pseudowollastonite-type YSiO2N (C2/c): calculated and measured properties

Volume. Calculations give 12.99 Å³/atom with r²SCAN. Measurements give 12.93 Å³/atom (296 K, diffraction).